Simulation summary

When γ-Ge3N4 in Fd-3m ((001)-plane biaxial strain: -0.75%) is calculated with DFT-PBEsol, the calculated minimum direct energy gap is 2.078 eV. We ran PBE0@PBE on ordered Ga0.5Al0.5N in Pmn21 (+3% equibiaxial strain in (100), other strain components zero) and found that its calculated Eg is 4.28 eV. We ran DFT-PBE on HfS2 in Fd-3m (+2% equibiaxial strain in (111), other strain components zero) and found that its conduction-band effective mass is 0.35 m0. When Al2BiO6Sc in I-42m is calculated with DFT-PBEsol (remark: without LO-TO splitting), the top zone-centre optical mode is 761 1/cm. When alpha-Li2O ((111)-plane biaxial strain: -1%) is calculated with DFT-PBE (remark: without LO-TO splitting), the top zone-centre optical mode is 535 1/cm. When unstrained Li2O (antifluorite, Fm-3m) is measured, the highest zone-centre phonon is 520 cm⁻¹ (powder, Raman spectroscopy). We ran DFT-PBE on N3TaW2 in R32 and found that its calculated Eg is 0.00 eV. We ran PBE+D3(BJ) on Ga3S2Se in C2/m ((010)-plane biaxial strain: -0.8%) and found that its volume is 22.3 Å^3/atom. We ran DFT (r2SCAN) on NbO6Pb2Sn in P4mm and found that its formation energy from the elements is -1.90 eV atom⁻¹.